At the WC level, AuSb₃O₆ (space group P2/m, No. 10) (remark: doubtful: the gap is so narrow that the bands may be inverted) shows a mh* (harmonic average over directions) of 1.585 m_e.
At the r2SCAN level, Li₅NI₂ (space group Immm, No. 71) (same cell size and shape as Li₅NBr₂) (remark: doubtful) shows a mh* (harmonic average over directions) of 2.659 m_e.
At the r2SCAN level, Mg₃GaN₃ (space group P6₃/mmc, No. 194) shows an atomic volume of 13.8 Å^3/atom.
At the PBEsol level, Mn₄FePtNi₄ (space group P4/m, No. 83) shows a longitudinal wave speed cL in a polycrystal of 5.166 km s⁻¹, a shear sound speed (polycrystalline) of 2.534 km s⁻¹ and a θD from elastic constants of 368.3 K.
At the PBEsol level, Al₆N₄PAs (space group P3m1, No. 156) (same cell size and shape as Ga₆N₄PAs) shows a near-Fermi-level density of states (DOS, window half-width ≈ 0.4 eV) of 0.125 states/eV per atom, a Hill shear modulus of 53.79 GPa, a VRH-averaged elastic modulus E of 137.2 GPa, a second-order elastic constant C11 of 170.5 GPa, a second-order elastic constant C12 of 48.61 GPa and a second-order elastic constant C13 of 73.01 GPa.
According to r²SCANh, BaCF (space group C2/m) (+4.5% shear strain between [100] and [010]) has a calculated Eg (direct) of 4.455 eV.
According to HSEsol, Ta6C (space group P-31m) has an atomic volume of 16.3 Å^3/atom.
According to PET-OMat-S (machine-learned potential), NbPt₂Co (space group P4/mmm, No. 123) has an atomic volume of 14.8 Å^3/atom.
At the rVV10 level, MnPd (space group P4/mmm, No. 123) (under 3 GPa) (remark: not the ground state) shows an average vF of 5.245 10⁵ m/s, a spin polarisation of the electronic states near the Fermi level of -46.89 % and a maximum atom-resolved spin moment of 3.956 μB. In the lab, MnPd (CuAuI type, P4/mmm) at ambient pressure shows an ordered moment of 4.4 μB (for Mn, 298 K, neutron diffraction).
At the MS1 level, Ta3MoN2 (space group P3m1) shows an atomic volume of 13.0 Å^3/atom.
According to HSE12s, Cs2PdF3Br (space group Amm2) (-1.5% biaxial strain in the (001) plane) has a calculated Eg (direct) of 3.758 eV.
According to HSE06, Ca₂Sr₂SiGe (space group P4̄m2, No. 115) (under 3 GPa) has a calculated E_gap of 0.76 eV.
According to MACE-MPA-0 (machine-learned potential), ZrNbVN3 (space group Imm2) has an E_form of -1.20 eV/atom.
At the r2SCAN level, Na₂LiWO₃Br₃ (space group R3, No. 146) shows an atomic volume of 19.3 Å^3/atom.
At the PBEsol level, Lu₃Cu₃SeS₅ (space group P31m, No. 157) shows an atomic volume of 19.2 Å^3/atom.
According to r2SCAN, Ag2Te3 (space group Fdd2) (+3.6% shear strain between [001] and [100]) has an average distance from each atom to its closest neighbor of 2.760 Å, a shortest Te–X distance (X in the first shell) of 2.726 Å and a longest Te–neighbour distance in the first coordination sphere of 3.277 Å.
According to r²SCAN+rVV10, Ga₂B₄N₅Sb (space group P3m1, No. 156) has an E_form of 0.17 eV/atom.
According to PET-OMat-S (machine-learned potential), Hg3Zn2Te5 (space group Cm) has an atomic volume of 33.8 Å^3/atom.
According to HSE12s, BSe (space group P6₃/mmc, No. 194) has a calculated E_gap of 0.00 eV.
At the r2SCAN level, HfCrAl₆ (space group P4/mmm, No. 123) (moments aligned in the same direction) (remark: doubtful) shows an atomic volume of 15.8 Å^3/atom.
According to PET-OMAD-S (machine-learned potential), AgZnGaS₃ (space group Cm, No. 8) has an atomic volume of 20.4 Å^3/atom.
According to PBEsol, Cd₂SnGeAs₄ (space group Ama2, No. 40) has a near-Fermi-level density of states (DOS, window half-width ≈ 0.4 eV) of 0.212 states/eV per atom.
According to r2SCAN, MnP-type PdGe has an E_form of -0.42 eV/atom.
According to PBEsol, Co3B (space group I-42m) has a near-Fermi-level density of states (DOS, window half-width ≈ 0.4 eV) of 1.081 states/eV per atom, a spin polarisation of the electronic states near the Fermi level of -48.36 % and a maximum atom-resolved spin moment of 1.302 μB. Experimentally, Co3B (Pnma) has an ordered moment of 1.116 μB (for Co, saturation magnetization).